TiAl₂ (I4₁/amd, #141), aluminum-site zinc (next to 6 Al and 6 Ti), substituted fraction x = 1/16 | r²SCAN | mean density of states in a window of roughly ±0.4 eV centred on E_F: 0.424 states/eV per atom
α-cristobalite SiO2 (P43212), (001) surface, 5.3 Å film | HSE06@PBE | conduction band minimum below the vacuum level: 3.74 eV; vs experiment: SiO2 (amorphous): electron affinity 0.9 eV (298 K)
CdHgZn₂S₄ (P3m1, #156), neutral cadmium-on-zinc antisite defect (site 1 of 2), in-plane strain: +2.4% biaxial, plane: (0001), cell size: 32 atoms, μ_i = μ_i(pure element) | AM05 (remark: doubtful: it includes the strain energy of another functional's geometry) | defect formation energy: 0.06 eV
GeNiSi (F4̄3m, #216), (110) facet, film 5.9 angstroms in thickness | DFT-LDA | mean density of states in a window of roughly ±0.2 eV centred on E_F: 0.540 states/eV per atom
gallium bismuthide, (110)-oriented slab, ≈9 Å thick, Bi → Sb substitution at the outermost Bi sites | GGA-PBEsol | conduction band minimum below the vacuum level: 4.17 eV
PtInAl (F4̄3m, #216), (110) facet, film 8.8 angstroms in thickness | PET-MAD-S 1.6 (machine-learned potential) | surface energy γ: 1.10 J m-2
NiAl2 (C2/m), (100) surface, 12.6 Å film | GGA-PBEsol | mean density of states in a window of roughly ±0.2 eV centred on E_F: 0.459 states/eV per atom
SnPtS2Se2 (P2/m) | HSE06@PBE | calculated E_g (direct): 1.089 eV
2H-WSSe (P63mc) | r²SCAN+rVV10 | hole effective mass (harmonic mean over directions): 0.673 mₑ
ordered GeS₀.₅Se₀.₅ (P2₁/m, #11), isolated sheet, 1-layer | rev-vdW-DF2 | average nearest-neighbor distance: 2.468 Å | thickness excluding van der Waals radii: 2.504 Å | length of lattice vector a: 3.830 Å | unit-cell edge length b: 4.292 Å
indium(I) bromide, isolated sheet | GGA-PBE | ionisation energy: 5.11 eV
Ti₂CSi (Pmc2₁, #26) | r²SCAN | V/N: 11.8 Å³/atom
rock-salt scandium nitride (Fm3̄m, #225), (110) facet, film 9.6 angstroms in thickness | GGA-PBE | surface energy γ: 2.59 J m-2
Y₂C₂IBr, bromine-site sulfur in a sheet, substituted fraction x = 1/4 | r²SCAN (remark: doubtful) | workfunction: 4.14 eV
FeNiTlS₂ (I4̄m2, #119) | GGA-PBEsol (remark: not the ground state) | V/N: 17.3 Å³/atom
α-germanium telluride (R3m, #160) | GLLB-SC | calculated energy band gap: 0.95 eV; vs experiment: band gap 0.6 eV (distorted rock salt)
HfZrNbN3 (I4mm), (110) surface, 6.7 Å film | PW91 (remark: doubtful: it includes the strain energy of another functional's geometry) | surface energy γ: 1.44 J m-2
CoCu (C2/m, #12), (100) facet, film 16.2 angstroms in thickness | AM05 | mean density of states in a window of roughly ±0.2 eV centred on E_F: 0.914 states/eV per atom | spin polarization around the Fermi energy: -59.94 % | largest on-site spin moment: 1.601 μB
ThTl₃ (Pm3̄m, #221), (111) facet, film 11.0 angstroms in thickness | GGA-PBEsol | surface energy γ: 0.77 J m-2
CdHgSTe (R3m), (11-20) surface, 4.5 Å film | GGA-PBE | average nearest-neighbor distance: 2.572 Å | film thickness t from the outermost nuclear positions: 3.061 Å | closest atom–atom distance: 2.495 Å
ordered Ta₀.₅Nb₀.₅N (P6̄m2, #187), nitrogen-site sulfur, substituted fraction x = 1/24 | r²SCAN | mean density of states in a window of roughly ±0.4 eV centred on E_F: 0.160 states/eV per atom
Ni2AuSn (Cmcm), (001) surface, 4.3 Å film | GGA-PBEsol | surface energy γ: 1.23 J m-2
ordered InSe₀.₅S₀.₅ (P3m1, #156) | PET-OMat-S+D3(BJ) (machine-learned potential) | V/N: 27.7 Å³/atom
InGaAlN3 (P3m1) | GGA-PBEsol | calculated widest gap in the density of states around E_F: 0.724 eV | calculated energy gap between occupied and unoccupied states: 0.724 eV
germanium antimonide (Fm3̄m, #225) | GGA-PBEsol | mean density of states in a window of roughly ±0.2 eV centred on E_F: 0.487 states/eV per atom | mean Fermi velocity ⟨v_F⟩: 14.54 10⁵ m/s
Ba₂ZrSnO₆ (P4/mmm, #123) | GGA-PBEsol | calculated widest gap in the density of states around E_F: 2.373 eV | calculated energy gap between occupied and unoccupied states: 2.373 eV; vs experiment: BaZr0.5Sn0.5O3 (alloy, Pm-3m): band gap 4.2 eV (UV-vis diffuse reflectance at room temperature)
PbCaTi₂O₆ (Pmm2, #25), oxygen-site fluorine (site 2 of 4), 16.7% F substitution | r²SCAN (remark: doubtful) | net magnetic moment of the simulation cell (spin only): 1 μB | largest on-site spin moment: 0.515 μB
NiCu₂ (Immm, #71), (010) facet, film 9.0 angstroms in thickness | GGA-PBE | workfunction: 4.75 eV
HfZr₂AlC₄ (Pmmm, #47) | r²SCAN | mean density of states in a window of roughly ±0.4 eV centred on E_F: 0.363 states/eV per atom
MnFeNi₂ (Pmmm, #47), (110) facet, film 6.0 angstroms in thickness | GGA-PBEsol (remark: not the ground state) | average nearest-neighbor distance: 2.427 Å | film thickness t from the outermost nuclear positions: 4.455 Å | closest atom–atom distance: 2.408 Å
Cd3Zn2S3TeSe (P1) | Stillinger-Weber (force field) | B_0: 66 GPa
NbIrSi (Pnma, #62), (001) facet, film 3.6 angstroms in thickness | r²SCAN | average nearest-neighbor distance: 2.430 Å | film thickness t from the outermost nuclear positions: 2.239 Å | closest atom–atom distance: 2.319 Å